Simulation summary

BaSe3 (space group Cmcm), (001) surface, 14.6 Å film by HSE06 -> calculated band gap 1.38 eV [expt.: bulk BaSe3 (P-421m): band gap = 1.6 eV (powder, optical absorption edge)]
SrScPt2Zn (space group I-4m2) by PET-MAD-S 1.6 (machine-learned potential) -> formation energy -0.98 eV/atom